{"compound": "CoMn", "space_group": "Pmma", "method": "DFT-LDA", "theoretical Eg [eV]": 0.00}
{"compound": "Co6Ta3W", "space_group": "P1", "method": "PET-OMat-S (machine-learned potential)", "formation energy from the elements [eV atom⁻¹]": -0.13}
{"compound": "D019 Co3Pt", "space_group": "P6_3/mmc", "system": "neutral C in an interstitial position, vs. pure elements, 24 atoms/cell", "method": "r²SCAN", "remark": "doubtful: it includes the strain energy of another functional's geometry", "formation energy E_f [eV]": 1.85}
{"compound": "CaF6InV", "space_group": "P312", "system": "neutral H in an interstitial position, simulation box of 27 atoms", "method": "GGA-PBEsol", "largest atomic shift in the host crystal [Å]": 0.614}
{"compound": "GaHgITe", "system": "neutral Hg on the I site in a sheet, simulation box of 36 atoms", "method": "HLE16", "remark": "doubtful", "WF [eV]": 4.93}
{"compound": "PPdSr", "space_group": "P2_13", "system": "In replacing Pd, 1 in every 8 substituted", "method": "r²SCAN", "energy of substitution [eV]": 1.69}
{"compound": "WC-type niobium mononitride", "space_group": "P-6m2", "method": "optB88-vdW", "electronic DOS in a window of about ±0.4 eV centered on the Fermi energy [states/eV per atom]": 0.159}
{"compound": "TeV3", "space_group": "Pm-3n", "system": "I replacing Te, 1 in every 8 substituted", "method": "optB88-vdW", "remark": "doubtful: it includes the strain energy of another functional's geometry", "energy of substitution [eV]": 1.67}
{"compound": "CaPPt3", "space_group": "C2/m", "system": "neutral vacant Pt site (9-fold site), vs. pure elements, 30 atoms/cell", "method": "SevenNet-l3i5 (machine-learned potential)", "formation energy E_f [eV]": 1.53}
{"compound": "ordered CaMg1.5Zn0.5", "space_group": "P6_3/mmc", "system": "(10-10) surface plane, thickness t = 10.6 Å", "method": "GGA-PBEsol", "electronic DOS in a window of about ±0.2 eV centered on the Fermi energy [states/eV per atom]": 0.788}
{"compound": "IrRhY2", "space_group": "Fm-3m", "method": "vdW-DF2", "electronic DOS in a window of about ±0.4 eV centered on the Fermi energy [states/eV per atom]": 0.470}
{"compound": "Au2Co3Cu2Sc2", "space_group": "Fmm2", "method": "MACE-MPA-0 (machine-learned potential)", "remark": "doubtful: the cell and its end members may not have kept one structure", "E_mix (ref. Sc2Co3Cu4 and Sc2Co3Au4, both Fmmm) [meV per atom]": -41.80}
{"compound": "AuBi4Pd2", "space_group": "R-3m", "method": "r²SCAN", "formation energy from the elements [eV atom⁻¹]": -0.18}
{"compound": "MgS3Sr2", "space_group": "P-3m1", "system": "(10-10) surface plane, thickness t = 3.5 Å", "method": "r²SCAN+D3(BJ)", "theoretical Eg^dir [eV]": 1.515}
{"compound": "Ba3Ge2In2", "space_group": "Immm", "system": "(100) surface plane, thickness t = 11.2 Å", "method": "HSE", "electronic DOS in a window of about ±0.2 eV centered on the Fermi energy [states/eV per atom]": 0.858}
{"compound": "copper germanium sulfide", "space_group": "Imm2", "system": "Ag replacing Ge, 1 in every 5 substituted", "method": "HSE", "electronic DOS in a window of about ±0.4 eV centered on the Fermi energy [states/eV per atom]": 0.246}
{"compound": "stannite CZTSe", "system": "Na replacing Sn, 1 in every 4 substituted", "method": "HSE", "remark": "doubtful: it includes the strain energy of another functional's geometry", "energy of substitution [eV]": 2.09}
{"compound": "cubic SRO", "method": "HSE", "incompressibility [GPa]": 201, "measured": "SrRuO3 (Pnma): bulk modulus 171.7 GPa (polycrystal, 97% dense, ultrasonic pulse-echo)"}
{"compound": "AlCo2Cu2", "space_group": "I4/mmm", "system": "(001) surface plane, thickness t = 21.3 Å", "method": "GGA-PBEsol", "surface energy per unit area [J/m^2]": 1.89}
{"compound": "Cr3MoNb2", "space_group": "R-3m", "method": "GGA-PBEsol", "mean atomic volume [Å³/atom]": 14.3}
{"compound": "In8SSe4Te3", "space_group": "P3m1", "method": "HSE06+D3(BJ)", "theoretical largest spacing between adjacent energy levels near the Fermi level [eV]": 0.832, "theoretical occupied-unoccupied gap [eV]": 0.832}
{"compound": "I6InSr2Tl", "space_group": "R3", "system": "neutral vacant Sr site (site 2 of 2), simulation box of 30 atoms", "method": "DD-RSH-CAM", "theoretical largest spacing between adjacent energy levels near the Fermi level [eV]": 2.303}
{"compound": "MnPd3", "space_group": "P6_3/mmc", "system": "neutral vacant Mn site, simulation box of 24 atoms", "method": "r²SCAN", "average outward movement of the atoms coordinating the defect site [Å]": -0.017, "largest atomic shift in the host crystal [Å]": 0.027}
{"compound": "F2HLi", "space_group": "R-3m", "system": "neutral vacant Li site, simulation box of 32 atoms", "method": "r²SCAN", "average outward movement of the atoms coordinating the defect site [Å]": 0.115, "largest atomic shift in the host crystal [Å]": 0.121}